Computed values

Formula & Symmetry & Case & Method & Remark & Result & expt. \\
\hline
AlTaO4 & Cmmm & - & DFT (PBEsol) & - & lattice constant a 6.390 Å; lattice constant b 6.516 Å; lattice constant c 2.984 Å; density 7.270 g/cm³; mean distance to the nearest neighbour 1.942 Å & AlTaO4 (alumotantite, Pbcn): density 7.47 g/cm³ \\
C15 ZrMo2 & Fd-3m & - & DFT (PBE) & - & volume 18 Å³/atom & volume 18.20 Å³/atom (diffraction) \\
KNbSe2 & P63/mmc & -2% biaxial strain in the (0001) plane & PET-OMAD-S (machine-learned potential) & without LO-TO splitting & highest zone-center phonon 308 cm-1 & - \\
SnZrSSe₃ & - & two-dimensional crystal, uniaxial strain ε_xx = +2.4%, x ∥ shortest lattice vector & DFT (PBE) & - & transverse strain in the plane -1.013 % & - \\
Co₃Pd₂ & R-3m, rhombohedral & - & DFT-LDA & - & calculated band gap 0.0 eV & - \\
CuSrO₂ & P4/mmm, tetragonal & keeping the CaCuO₂ lattice & DFT (PBE) & - & elastic constant C13 89.27 GPa; elastic constant C33 235.7 GPa; elastic constant C44 78.72 GPa; Poisson's ratio (Hill average) 0.272; longitudinal speed of sound in a polycrystal 6.883 km/s; transverse speed of sound in a polycrystal 3.854 km/s & - \\
SnHfMg₂O₆ & I4/m, tetragonal & - & DFT (PBE) & doubtful & hole mass (harmonic mean over directions) 1.443 m_e & - \\
WTaO₄ & I4₁md, tetragonal & - & DFT (PBEsol) & - & volume 11 Å³/atom & - \\
LaGdO2Se & P3m1 & - & HSE06 hybrid DFT & - & calculated band gap 3.4 eV & - \\
AgYF₄ & R-3m, rhombohedral & - & SevenNet-0 (machine-learned potential) & without LO-TO splitting & highest zone-center phonon 410 cm-1 & - \\
CoPdSbAs & Pmm2 & +1.2% biaxial strain in the (001) plane & DFT (PBEsol) & doubtful: the k-mesh, or the interpolation on it, may be too coarse & density of states within about 0.2 eV of the Fermi level 0.581 states/eV per atom & - \\
Cs2LiBiCl6 & P4/mmm & - & PBEsol+D3(BJ) & - & hole mass (harmonic mean over directions) 2.110 m_e & - \\
In₄Ag₃ & I4/mmm, tetragonal & uniaxially strained by -0.75% along [001] & r2SCAN meta-GGA & - & volume 22 Å³/atom & - \\
As₂FeAlO₆ & R3m, rhombohedral & - & HSE06 hybrid DFT & - & calculated band gap 3.1 eV & - \\
hexagonal La₂O₃ & P-3m1, trigonal & - & GW (G₀W₀@PBE) & - & calculated band gap 5.4 eV & band gap 6.0 eV \\
Hf2CO & R-3m & - & WC & - & density of states within about 0.2 eV of the Fermi level 0.263 states/eV per atom; mean Fermi velocity 7.252 10⁵ m/s & - \\